Task: estimate the r2SCAN+rVV10 result for Rb₂Ce₂ZrSe₆ (space group C2/m, monoclinic).
Answer: net spin moment 0.00 Bohr magnetons per atom

Task: estimate the r2SCAN+rVV10 result for C₁₄H₄₂CdN₄O₁₆ (space group C2, monoclinic).
Answer: linear pressure coefficient of Eg 71.4 meV/GPa, calculated band gap volume deformation potential -1.31 eV, calculated volume deformation potential of the minimum direct band gap -1.15 eV and bulk modulus under hydrostatic loading 18.3 GPa

Q: What does r2SCAN give for scheelite ThGeO₄?
A: The G is 70.9 GPa, the tensile modulus is 189 GPa, the Poisson's ratio ν is 0.33, the D_calc is 7.99 g/cc, the bulk modulus under hydrostatic loading is 188 GPa and the elastic anisotropy index Aᵁ is 0.40.
In experiments on it, the density is 7.98 g/cm³ (scheelite (α), directly measured density) and the bulk modulus is 184 GPa (scheelite).

Task: estimate the r2SCAN result for La₂Pt₄GaSb₃ (space group P4̄m2, tetragonal).
Answer: abs. cross section per particle volume (small sphere in water, 400–700 nm) 17 μm²/μm³ and abs. cross section per particle volume (small sphere in water, 700–1350 nm) 8.1 μm²/μm³

Task: estimate the r2SCAN result for Sc6Mg5In (space group Cmmm).
Answer: mean Sc Bader volume 17.2 Å3, mean Mg Bader volume 25.6 Å3 and mean In Bader volume 44.5 Å3

Task: estimate the r2SCAN result for La₈Cu₂In (space group C2/m, monoclinic).
Answer: optical dielectric constant (real part, 633 nm) -11 and imaginary relative permittivity (2nk) at 633 nm 23

Q: What does r2SCAN give for Ti₃Zn₂O (space group P4₁32, cubic)?
A: The 3d-projected local density of states at the Fermi level per eV per titanium atom is 1.15, the 3d-projected local density of states at the Fermi level per eV per zinc atom is 0.024 and the 2p-projected local density of states at the Fermi level per eV per oxygen atom is 0.047.

Task: estimate the r2SCAN result for La₄PdAu (space group P4/mcc, tetragonal).
Answer: average partial charge on lanthanum by Bader partitioning 0.78 e, average partial charge on palladium by Bader partitioning -1.53 e and average partial charge on gold by Bader partitioning -1.57 e

Task: estimate the r2SCAN result for MgS (space group R3m, rhombohedral).
Answer: linear pressure coefficient of Eg 87.4 meV/GPa, calculated band gap volume deformation potential -5.23 eV, calculated volume deformation potential of the minimum direct band gap -5.23 eV and bulk modulus under hydrostatic loading 59.9 GPa
In experiments on MgS (Fm-3m), the bulk modulus is 78.9 GPa (powder, high-pressure equation of state).

Task: estimate the r2SCAN result for HfIr4Zn2Sn (space group P4/mmm).
Answer: calculated SOC-corrected band gap 0.00 eV

Task: estimate the r2SCAN result for Fe₁₃Ir₃ (space group P4/mmm, tetragonal).
Answer: incompressibility 206 GPa

Q: What does r2SCAN+U give for SrFeF₄ (space group I4/mcm, tetragonal)?
A: The E_f is -3.34 eV atom⁻¹.

Task: estimate the r2SCAN result for Ti₂AgZn₃ (space group P4/mmm, tetragonal).
Answer: maximum integrated spin magnetization within an atomic sphere 0.78 μ_B

Task: estimate the r2SCAN result for LaY₂Au₃ (space group P4/mmm, tetragonal).
Answer: unscreened Drude plasma frequency ħω_p 4.94 eV, unscreened plasma energy (minimum over polarisation directions) 3.73 eV, first (lowest) plasmon energy 11.90 eV, quasi-static Q_LSPR (−ε1/ε2) at 633 nm 0.41, solar absorptance of an opaque sample 38 % and visible light transmission (VLT) through a 10 nm film 39 %

Task: estimate the r2SCAN result for AgZn₅Al₆ (space group Cmmm, orthorhombic).
Answer: Ag 4d PDOS per atom integrated over occupied states 9.7, occupied Ag 4d band centre relative to EF -6.03 eV, Zn 3d PDOS per atom integrated over occupied states 9.9, occupied Zn 3d band centre relative to EF -7.97 eV, Al 3p PDOS per atom integrated over occupied states 2.7 and occupied Al 3p band centre relative to EF -4.41 eV

Q: What does r2SCAN give for Cu₂Si₂As₃P (space group C2, monoclinic)?
A: The unscreened Drude plasma frequency ħω_p is 3.61 eV, the unscreened plasma energy (minimum over polarisation directions) is 3.55 eV, the first (lowest) plasmon energy is 17.47 eV, the solar absorptance of an opaque sample is 55 %, the visible light transmission (VLT) through a 10 nm film is 75 % and the width of the energy range where the principal components of Re ε differ in sign is 0.00 eV.

Task: estimate the r2SCAN result for the 99Ru Mössbauer spectrum of Sc5RuAu4 (space group P4/mmm).
Answer: Ru Mössbauer shift δ (w.r.t. Ru metal) -0.11 mm/s, electric quadrupole interaction parameter eQV_zz for ruthenium 0.39 mm/s, Vzz at the Ru nucleus 5.01 ×10²¹ V/m² and Ru-site field-gradient asymmetry parameter 0.00

Task: estimate the r2SCAN result for ZrRhIrCu (space group Pmmm, orthorhombic).
Answer: mean Zr Bader volume 11.7 Å3, mean Rh Bader volume 16.8 Å3, mean Ir Bader volume 19.3 Å3 and mean Cu Bader volume 11.9 Å3

Task: estimate the r2SCAN result for NiGa₂Se₄ (space group P1, triclinic).
Answer: elastic stiffness constant C11 57.2 GPa, elastic stiffness constant C12 30.9 GPa, elastic stiffness constant C13 36.5 GPa, elastic stiffness constant C22 73.7 GPa, elastic stiffness constant C23 22.6 GPa and elastic stiffness constant C33 73.5 GPa

Task: estimate the r2SCAN result for YZr₂P₃ (space group Immm, orthorhombic).
Answer: worst-axis ρ0λ 17.6 ×10⁻¹⁶ Ω m²

Q: What does r2SCAN give for LiEu2H4 (space group I4/mmm)?
A: The plasma frequency is 1.76 eV, the root mean square (RMS) electron velocity on the Fermi surface is 1.63 ×10⁵ m/s, the product of resistivity and mean free path is 31.5 ×10⁻¹⁶ Ω m², the lowest plasma frequency ωp is 1.73 eV, the maximum Drude plasma frequency is 1.80 eV and the resistivity scaling figure of merit ρλ for the best axis is 30.5 ×10⁻¹⁶ Ω m².

Q: What does r2SCAN+rVV10 give for Rb₂K₃BaBr₆ (space group C2/m, monoclinic)?
A: The plasma frequency is 1.76 eV, the root mean square (RMS) electron velocity on the Fermi surface is 3.95 ×10⁵ m/s, the product of resistivity and mean free path is 70.9 ×10⁻¹⁶ Ω m², the lowest plasma frequency ωp is 1.19 eV, the maximum Drude plasma frequency is 2.45 eV and the resistivity scaling figure of merit ρλ for the best axis is 38.9 ×10⁻¹⁶ Ω m².

Q: What does r2SCAN give for SrScMg₂ (space group P4/mmm, tetragonal)?
A: The average partial charge on strontium by Bader partitioning is 1.11 e, the average partial charge on scandium by Bader partitioning is 0.74 e and the average partial charge on magnesium by Bader partitioning is -0.93 e.

Task: estimate the r2SCAN+U result for BiMnGeO₅ (space group C2/c, monoclinic).
Answer: net spin moment 0.00 Bohr magnetons per atom